{"compound": "YSc3Zn4", "space_group": "#123", "method": "r2SCAN+rVV10", "remark": "doubtful: it includes the strain energy of another functional's geometry", "ΔHf [eV atom⁻¹]": -0.4}
{"compound": "AlGa3SbAs3", "space_group": "#6", "method": "PBEsol", "ΔHf [eV atom⁻¹]": -0.3}
{"compound": "HgMg3TeSe3", "space_group": "Amm2", "method": "r2SCAN", "ΔHf [eV atom⁻¹]": -1.1}
{"compound": "Cu2HgSiS4", "space_group": "#121", "method": "HSE06", "ΔHf [eV atom⁻¹]": -0.5}
{"compound": "ZrAlZn", "space_group": "#107", "method": "r2SCAN", "ΔHf [eV atom⁻¹]": -0.3}
{"compound": "HfScSi", "space_group": "#46", "method": "LDA", "remark": "doubtful: it includes the strain energy of another functional's geometry", "ΔHf [eV atom⁻¹]": -0.6}
{"compound": "GePtO4", "space_group": "#109", "method": "PBEsol", "ΔHf [eV atom⁻¹]": -1.2}
{"compound": "Zn2LaS3", "space_group": "#164", "method": "r2SCAN", "ΔHf [eV atom⁻¹]": -1.1}
{"compound": "LuSc2S3", "space_group": "#164", "method": "r2SCAN", "ΔHf [eV atom⁻¹]": -2.1}
{"compound": "HgMg3Se4", "space_group": "Amm2", "method": "PBEsol", "ΔHf [eV atom⁻¹]": -1.0}
{"compound": "Mg3Zn3S4Se2", "space_group": "P4mm", "method": "PBEsol", "ΔHf [eV atom⁻¹]": -0.9}
{"compound": "kesterite Cu2ZnSnSe4", "space_group": "I-4", "method": "r2SCAN+SOC", "ΔHf [eV atom⁻¹]": -0.5, "observed": "formation enthalpy = -392 kJ/mol, or -0.5079 eV/atom (calorimetry of direct synthesis from the elements)"}
{"compound": "Fe2Rh", "space_group": "#227", "method": "r2SCAN", "remark": "doubtful", "ΔHf [eV atom⁻¹]": 0.0}
{"compound": "TiTaNbAl5", "space_group": "#123", "method": "r2SCAN-L", "ΔHf [eV atom⁻¹]": -0.4}
{"compound": "SrBaCu2As2", "space_group": "P-3m1", "method": "LDA", "ΔHf [eV atom⁻¹]": -0.8}
{"compound": "SnHg3S4", "space_group": "P-43m", "method": "TM", "ΔHf [eV atom⁻¹]": -0.1}
{"compound": "CsKBiF6", "space_group": "#156", "method": "HSE06", "ΔHf [eV atom⁻¹]": -2.4}
{"compound": "Y2IrSi", "space_group": "#38", "method": "MACE-MPA-0 (machine-learned potential)", "ΔHf [eV atom⁻¹]": -0.9}
{"compound": "ZnSnSbP", "space_group": "#9", "method": "r2SCAN", "ΔHf [eV atom⁻¹]": -0.2}
{"compound": "MgMnPt2", "space_group": "#47", "method": "HSE06", "ΔHf [eV atom⁻¹]": -0.9}
{"compound": "CdZnGeO4", "space_group": "#26", "method": "r2SCAN", "ΔHf [eV atom⁻¹]": -1.5}
{"compound": "ZrCuGeSi", "space_group": "#129", "method": "PBEsol", "ΔHf [eV atom⁻¹]": -0.6}
{"compound": "WRhPtNi", "space_group": "#119", "method": "optB86b-vdW", "ΔHf [eV atom⁻¹]": -0.3}
{"compound": "Cd7S3SeTe3", "space_group": "#160", "method": "r2SCAN", "ΔHf [eV atom⁻¹]": -0.7}
{"compound": "BaSrMg4Cu4", "space_group": "Cmmm", "method": "PET-OMat-S (machine-learned potential)", "ΔHf [eV atom⁻¹]": -0.1}
{"compound": "Sc2Y3AlN6", "space_group": "Cmmm", "method": "PET-OMAD-S (machine-learned potential)", "ΔHf [eV atom⁻¹]": -1.7}
{"compound": "scandium oxyorthosilicate (Sc2SiO5)", "space_group": "#36", "method": "HSE06", "ΔHf [eV atom⁻¹]": -3.4}
{"compound": "Li2SiSe2S", "space_group": "#9", "method": "LDA", "remark": "doubtful: it includes the strain energy of another functional's geometry", "ΔHf [eV atom⁻¹]": -1.0}
{"compound": "Ru2AlSi2", "space_group": "#164", "method": "PBEsol", "ΔHf [eV atom⁻¹]": -0.4}
{"compound": "ordered LiBr0.2I0.8", "space_group": "#139", "method": "PET-MAD-S 1.6 (machine-learned potential)", "ΔHf [eV atom⁻¹]": -1.6}
{"compound": "TaRhCoZn", "space_group": "#119", "method": "MACE-MPA-0 (machine-learned potential)", "ΔHf [eV atom⁻¹]": -0.4}
{"compound": "Y6Zn4AlGa", "space_group": "C2/m", "method": "r2SCAN", "ΔHf [eV atom⁻¹]": -0.5}